First-principles data

CaIn2S4 (P-3m1); DFT-HSE06; calculated direct band gap: 1.59 eV; D<sub>calc</sub>: 3.51 g cm⁻³; E<sub>compound</sub> − E<sub>competing</sub> phases: 15 meV per atom; vs expt.: CaIn2S4 (Fd-3m): band gap = 1.98 eV; CaIn2S4 (spinel, Fd-3m): density = 4.198 g/cm³ (X-ray density)
SnK<sub>2</sub>Te<sub>5</sub> (I4/mcm, #140); DFT-HSE06; calculated direct band gap: 1.48 eV
CdTl<sub>2</sub>F<sub>4</sub> (I4/mmm, #139); DFT-HSE06; calculated direct band gap: 4.92 eV; D<sub>calc</sub>: 7.22 g cm⁻³; E<sub>compound</sub> − E<sub>competing</sub> phases: 21 meV per atom
PaAcO<sub>4</sub> (R-3m, #166); r²SCANh; calculated direct band gap: 4.77 eV; D<sub>calc</sub>: 9.76 g cm⁻³
SnLuRb (P4/nmm, #129); DFT-HSE06; calculated direct band gap: 1.15 eV
CdBiO<sub>2</sub>I (P2<sub>1</sub>/m, #11); DFT-HSE06; calculated direct band gap: 3.04 eV; D<sub>calc</sub>: 6.79 g cm⁻³; E<sub>compound</sub> − E<sub>competing</sub> phases: -34 meV per atom; vs expt.: CdBiO2I (alloy, I4/mmm): band gap = 2.52 eV (nanostructure, optical absorption edge)
K4CuO2I2 (Fmmm); r²SCAN+rVV10; calculated direct band gap: 1.38 eV
Ta<sub>2</sub>CaNa<sub>2</sub>O<sub>7</sub> (I4/mmm, #139); r²SCAN+rVV10; calculated direct band gap: 3.01 eV
Mn<sub>2</sub>OSe (P-4m2, #115); DFT-HSE06; calculated direct band gap: 1.88 eV; D<sub>calc</sub>: 4.79 g cm⁻³
TaCsS<sub>3</sub> (Cmc2<sub>1</sub>, #36); DFT-HSE06; calculated direct band gap: 1.13 eV
ZrMnBr<sub>6</sub> (P-31c, #163); r²SCAN+U+rVV10; calculated direct band gap: 2.66 eV
cadmium cyanamide (R-3m, #166); DFT-HSE06; calculated direct band gap: 3.75 eV